Simulation summary

According to RPBE, FeSi-type rhenium monosilicide has an energy of formation of -0.3 eV/atom. Experiment gives it a formation enthalpy of -52.7 kJ/mol (cubic, 298 K, uncertainty 20.9 kJ/mol).
According to r²SCAN0, MnP-type cobalt monophosphide has an energy of formation of -0.2 eV/atom. Experimentally, CoP (Pnma) has a formation enthalpy of -125.5 kJ/mol, or -0.6504 eV/atom (rhomb, 298 K).
At the PBE+D3 level, orthorhombic perovskite samarium scandate shows an energy of formation of -3.6 eV/atom.
At the optB86b-vdW level, auricupride (AuCu3) shows an energy of formation of 0.0 eV/atom. Experimentally, AuCu3 (Pm-3m) has a formation enthalpy of -26.8 kJ/mol, or -0.0694 eV/atom (L12).
At the OFR2 level, alpha-uranium disilicide shows an energy of formation of -0.3 eV/atom. In experiments on it, the formation enthalpy is -131 kJ/mol (direct-reaction calorimetry).
According to GGA-PBEsol, wurtzite zinc oxide (P63mc, hexagonal) has an energy of formation of -1.5 eV/atom. Experimentally, ZnO (P63mc) has a formation enthalpy of -350.5 kJ/mol (hexagonal, 298 K).
According to r²SCAN, triclinic zinc molybdate has an energy of formation of -2.0 eV/atom. Experimentally, it has a formation enthalpy of -1.9687 eV/atom.
According to GGA-PBEsol, olivine lithium nickel phosphate has an energy of formation of -1.9 eV/atom.
According to r²SCAN+D3, cubic CsSnCl3 (Pm-3m) has an energy of formation of -1.7 eV/atom.
At the GGA-PBE level, Pb2MnO4 (P-421c) shows an energy of formation of -1.4 eV/atom.
According to r²SCAN, Heusler GaNbNi2 (Fm-3m, cubic) has an energy of formation of -0.4 eV/atom.
According to rVV10, rhombohedral SbI3 (R-3) has an energy of formation of -0.3 eV/atom. In experiments on SbI3 (R-3), the formation enthalpy is -100.4 kJ/mol (298 K).